First-principles data

NiAs-type BeSe; GW (G0W0@LDA); computed band gap 1.01 eV [measured: BeSe (adamantine, F-43m): band gap 4.3 eV (300 K)]
ordered In₀.₂₅Ga₀.₇₅Se₀.₇₅S₀.₂₅ in #156; HSE06@PBE; computed band gap 1.41 eV
Li₁₂Au₄SO₁₁ in #38, uniaxial strain ε = -0.75% along [010]; PBE0@PBE; computed band gap 3.62 eV
In₄AlSbAs₆ in #21; DFT-HSE06; computed band gap 0.00 eV
ordered Sn₀.₅Si₀.₅C in #186, under biaxial strain of -2.4% in the (0001) plane; HSE06@PBE; computed band gap 1.73 eV
Sn2Se3Te, sheet; DFT-HSE06 (remark: doubtful: the step to a band edge, which was taken from another method's bands, may not hold here); computed band gap 0.43 eV
ordered GeS₀.₂₅Se₀.₂₅Te₀.₅ in #6; DFT-HSE06; computed band gap 0.88 eV
ordered CdS₀.₁₂₅Se₀.₈₇₅ in #6, strained +1.5% in shear between [100] and [010]; DFT (LDA); computed band gap 0.50 eV
ordered Mg₀.₅Cd₀.₅Se in #160, under biaxial strain of +1% in the (10-10) plane; PBE0@PBE; computed band gap 2.65 eV
EuAg₅ in #191, under biaxial strain of -0.5% in the (0001) plane; DFT-PBE; computed band gap 0.00 eV
wurtzite AlAs in #186; DFT-PBEsol; computed band gap 1.63 eV [measured: AlAs (F-43m): band gap 2.2 eV (298 K)]
ordered Hf₀.₅Zr₀.₅C in #8; DFT-PBE; computed band gap 0.00 eV
ordered Ge₀.₁₂₅Si₀.₈₇₅ in #146, under biaxial strain of +0.8% in the (0001) plane; DFT-r2SCAN; computed band gap 0.00 eV
YAg2 in I4/mmm; DFT-PBE; computed band gap 0.00 eV
wurtzite ZnTe, under biaxial strain of +0.8% in the (0001) plane; PBE+D3(BJ); computed band gap 1.34 eV [measured: ZnTe (P63mc): band gap 2.3 eV (nanostructure, micro-photoluminescence of single nanowires at room temperature)]
GeCSi₁₀ in #8, strained +3.38% in shear between [010] and [001]; r²SCANh; computed band gap 0.51 eV
rutile TiO2 in P42/mnm, +0.5% biaxial strain in the (001) plane; GW (G0W0@PBEsol); computed band gap 3.21 eV [measured: unstrained TiO2 (rutile, P42/mnm): band gap 3.06 eV (298 K, stated as direct)]
Li2TaNbO6 in C2; MS2; computed band gap 4.09 eV
Al2TaBiO8 in P2; PBE0@PBE; computed band gap 3.94 eV
TiGeSi2O8 in P3m1; DFT-PBEsol; computed band gap 4.49 eV
ordered Mg₀.₅Cd₀.₅SnO₂ in #6; HSE06@PBE; computed band gap 1.26 eV
ordered InP₀.₅Sb₀.₅ in #115, strained +3.6% in shear between [100] and [001]; PBE0; computed band gap 0.87 eV
Li₂HfMoO₆ in #146; DFT-PBEsol; computed band gap 2.51 eV
NaInI2O6 in Pc; DFT-PBEsol (remark: doubtful: the cell's symmetry or starting geometry may have kept it from a lower structure); computed band gap 0.85 eV
Sr₂AlTaO₆ in #123, with the lattice vectors of Sr₂ScTaO₆; r²SCAN+rVV10; computed band gap 1.64 eV
TiMoN in #109; DFT-PBEsol; computed band gap 0.00 eV
GaBNP in #156, P = 4 GPa; SCAN; computed band gap 0.00 eV
ordered BiAsSe₀.₅Te₂.₅, two-dimensional crystal; DFT-HSE06; computed band gap 1.05 eV
Ruddlesden-Popper Sr₂ZrO₄, uniaxial strain ε = -0.5% along [110]; DFT-PBE; computed band gap 3.26 eV
ordered Hf₀.₂₅Zr₀.₇₅O₂ in #25, strained +2.25% in shear between [100] and [010]; HSE06@PBE; computed band gap 6.11 eV
Y2Sc3In2N7 in R3m, +1% biaxial strain in the (0001) plane, other dimensions held; DFT-PBEsol; computed band gap 0.85 eV
HfZr3Si2Ge2 in Pm, on the lattice of HfTi3Si2Ge2; optB86b-vdW; computed band gap 0.00 eV